crystal	symmetry	case	functional	remark	result	lab value
Co4GaGe3	R3	-1% biaxial strain in the (11-20) plane	CHGNet 0.3.0 (machine-learned potential)	-	atomic volume 12.4 A^3/atom	-
trigonal In2GaAlN4	P3m1	+1.2% uniaxial strain parallel to [0001]	GFN1-xTB (tight binding)	-	strain energy E_s 0.890 meV per atom; stress along the uniaxial loading direction (positive for tension) 1.605 GPa	-
rhombohedral Hf3V2CN4	R3m	-	TPSS	doubtful	calculated band-gap energy 0.00 eV	-
GeSi3O8	C2/m	-2.4% biaxial strain in the (001) plane, other dimensions held	DFT-PBEsol	-	lowest zone-centre optic mode frequency (negative when imaginary) 186.1 1/cm	-
Ru2Al9	P21/c	-	DFT-r2SCAN	-	density of electronic states g(E) within roughly 0.4 eV on either side of the Fermi level 0.355 states/eV per atom	-
monoclinic Sn2Ge2Se3Te	Pm	-	HSE06@PBE	-	calculated band-gap energy 0.64 eV	-
hexagonal Li6CoSn2	P-62m	-	PET-OMat-S (machine-learned potential)	-	formation energy -0.08 eV atom⁻¹	-
orthorhombic Fe3Co4Pt	Cmmm	+1.2% uniaxial strain parallel to [001]	MACE-MPA-0 (machine-learned potential)	-	atomic volume 12.2 A^3/atom	-
argutite (GeO2)	-	-	MACE-MPA-0+D3(BJ) (machine-learned potential)	-	c44 143.8 GPa; Poisson's ratio from the Hill-averaged bulk and shear moduli 0.242; longitudinal wave velocity of the polycrystalline aggregate 8.069 km/s; polycrystalline transverse sound velocity 4.707 km/s; Debye temperature Θ_D from the average sound velocity 732.3 K	C44 161.5 GPa (single crystal, ultrasonics), Poisson's ratio 0.26 (tetragonal), longitudinal speed of sound 8.56 km/s (rutile, 298 K), transverse speed of sound 4.9 km/s (rutile, 298 K), Debye temperature 773.3 K (rutile, 293 K, from elastic constants, Hill average of single-crystal elastic constants, ultrasonic pulse)
hexagonal InS	P-6m2	+3% (0001) biaxial strain	PET-MAD-S 1.6+D3(BJ) (machine-learned potential)	-	strain energy E_s 14.09 meV per atom; mean in-plane stress (negative in compression) 2.634 GPa	-
orthorhombic CsB3C5	Amm2	-	DFT-PBEsol	-	atomic volume 15.7 A^3/atom	-
rhombohedral ZrGe2N4	R3m	+3% strain along the [0001] axis, no transverse cell relaxation	DFT-PBEsol	-	conduction-band effective mass 0.12 m₀	-
Pt4S3Se3Te2	Pm	-	PET-OMat-S (machine-learned potential)	doubtful: it includes the strain energy of another functional's geometry	formation energy -0.34 eV atom⁻¹	-
rhombohedral B2NP	R3m	-	DFT-r2SCAN	-	m_h* (harmonic average over directions) 0.289 m₀	-
cubic RbNiF3	Pm-3m	-	PBEsol+U	-	highest spin magnetic moment among all atomic sites 1.775 μ_B	-
tetragonal In2SbBi	P-4m2	-	DFT-PBEsol	-	calculated band-gap energy 0.00 eV	-
trigonal LiMgGa2Ge2	P3m1	strained +4.5% in shear between [0001] and [1-100]	MACE-MPA-0 (machine-learned potential)	-	strain energy E_s 1.944 meV per atom; τ 0.733 GPa	-
Zn2ZrTiO6	C2/m	-	DFT-PBEsol	-	calculated lowest direct bandgap 2.412 eV	-
rhombohedral Fe4Co	R-3m	-2.4% (0001) biaxial strain	PET-MAD-S 1.6 (machine-learned potential)	-	strain energy E_s 23.83 meV per atom; mean in-plane stress (negative in compression) -17.35 GPa	-
tetragonal MnCoAs	P4/nmm	+1% (001) biaxial strain	MACE-MPA-0 (machine-learned potential)	-	atomic volume 13.9 A^3/atom	-
cubic Sr2ZrTiO6	Fm-3m	+1% uniaxial strain parallel to [111]	PET-OMat-S (machine-learned potential)	-	atomic volume 13.4 A^3/atom	-
InSbTe3	-	sheet, -3% in-plane biaxial strain	DFT-r2SCAN	-	IP 5.00 eV	-
trigonal MgSiN2	P3m1	-	GW (G0W0 from PBE)	-	calculated lowest direct bandgap 3.170 eV	MgSiN2 (Pna21): smallest direct gap 6.35 eV (film, optical transmittance)
orthorhombic NbMoO5	Amm2	under 6 GPa pressure	DFT-PBE	-	length of lattice vector a 3.791 angstrom; b 3.826 angstrom; lattice parameter c 12.87 angstrom; crystallographic density D_x 4.785 g/cc; mean nearest-neighbour distance 1.893 angstrom; d_min(O–first shell) 1.813 angstrom	-
monoclinic Ag2CoSn	Pm	-	DFT-PBEsol	-	density of electronic states g(E) within roughly 0.2 eV on either side of the Fermi level 0.779 states/eV per atom; spin polarisation in the vicinity of the Fermi level -54.01 %; highest spin magnetic moment among all atomic sites 1.392 μ_B	-
monoclinic ordered Sc0.8In0.2N	C2/m	+1% uniaxial strain parallel to [100]	DFT-PBE	-	atomic volume 11.9 A^3/atom	-
tetragonal BaFe2HfO6	P4/mmm	-	DFT-r2SCAN	-	net magnetic moment μ 0.58 Bohr magnetons per atom	-
SnGeBi4Te8	-	sheet	revTPSS	-	calculated lowest direct bandgap 1.069 eV	-
rhombohedral TiIn3O6	R3	+1.2% uniaxial strain parallel to [11-20]	DFT-PBEsol	-	net magnetic moment μ 0.04 Bohr magnetons per atom	-
tetragonal Ba2FeTaO6	P4/mmm	under 3 GPa pressure	DFT-PBEsol	-	density of electronic states g(E) within roughly 0.2 eV on either side of the Fermi level 0.249 states/eV per atom; spin polarisation in the vicinity of the Fermi level -45.78 %; highest spin magnetic moment among all atomic sites 3.198 μ_B	-
TiRuNiAl	P4mm	-	DFT-PBEsol	-	density of electronic states g(E) within roughly 0.2 eV on either side of the Fermi level 0.380 states/eV per atom	-
orthorhombic PtNi5	Cmmm	-2% uniaxial strain parallel to [001]	BLYP	-	density of electronic states g(E) within roughly 0.2 eV on either side of the Fermi level 1.613 states/eV per atom; spin polarisation in the vicinity of the Fermi level -76.33 %; highest spin magnetic moment among all atomic sites 0.679 μ_B	-